First-principles data

Compound; Space group; Case; Functional; Remark; Result; experiment
Ti₂ZnN; P6₃/mmc; +2% equibiaxial strain in (0001); LDA; -; "density of states within about 0.2 eV of the Fermi level 0.466 states/eV per atom; energy relative to the unstrained cell 10.33 meV/atom; mean in-plane stress, positive in tension 6.937 GPa"; -
10H-ZnS; P63mc; -2.4% biaxial strain in the (0001) plane; r2SCAN; without LO-TO splitting; highest zone-center phonon frequency 354 cm⁻¹; unstrained ZnS (F-43m): highest zone-centre phonon = 277.5 cm⁻¹ (16 K, Raman scattering)
AgCuZnGeTe₄; I4̄; +1.5% equibiaxial strain in (001); HSE12s; doubtful; computed band gap 0.50 eV; -
B2 CsI; -; -; r2SCAN; -; "Poisson's ratio (Hill average) 0.246; longitudinal speed of sound in a polycrystal 2.247 km/s; transverse speed of sound in a polycrystal 1.304 km/s; elastic Debye temperature 117.7 K"; Poisson's ratio = 0.254 (CsCl type, 295 K, Hill average of measured single-crystal constants, ultrasonic pulse), longitudinal speed of sound = 2.212 km/s (CsCl structure, polycrystal, derived from elastic constants and density, VRH average), transverse speed of sound = 1.276 km/s (CsCl type, 286 K, Hill average of single-crystal elastic constants, ultrasonic pulse), Debye temperature = 124 K (single crystal)
MgCaZn₃O₅; Imm2; -; SevenNet-l3i5 (machine-learned potential); -; volume 13.3 Å³ per atom; -
AgZn₂AlSe₄; I4̄2m; -; PBEsol; -; bulk modulus 64 GPa; -
MgZn5O6; P3m1; -; evGW@r2SCAN; -; computed band gap 3.71 eV; -
Li₂CdTi₆C₃; Cm; -; r2SCAN; doubtful; "transverse speed of sound in a polycrystal 2.902 km/s; elastic Debye temperature 392.8 K"; -
Ca₂BN₂H; R3̄m; -; PET-MAD-S 1.6 (machine-learned potential); without LO-TO splitting; highest zone-center phonon frequency 1742 cm⁻¹; -
MgAl₂Se₄; I4̄; -; HSE06; -; formation energy -1.14 eV per atom; -
LiH3O2; C2/m; -; SevenNet-0+D3(BJ) (machine-learned potential); -; volume 7.4 Å³ per atom; volume = 7.59 Å³/atom (diffraction)
Cu₂ZnSnS₄; I4̄; -3% uniaxial strain parallel to [001]; B1WC; -; computed band gap 1.18 eV; -
TaNb₂Pd₃; P4/mmm; -; SG4; without LO-TO splitting; highest zone-center phonon frequency 212 cm⁻¹; -
SrCdH₂O₂F₂; Pm; using the CaCdH₂O₂F₂ cell parameters; r2SCAN; -; "lowest optical phonon at the zone centre (negative if imaginary) 45.65 cm⁻¹; mean electronic relative permittivity 2.615; long-wavelength refractive index (mean over directions) 1.617"; -
HfWN₂; P6̄m2; -; PET-OMAD-S (machine-learned potential); -; bulk modulus 255 GPa; -
Pd₂Au₃In₃; P6̄2m; -; AM05; doubtful: it includes the strain energy of another functional's geometry; formation energy -0.33 eV per atom; -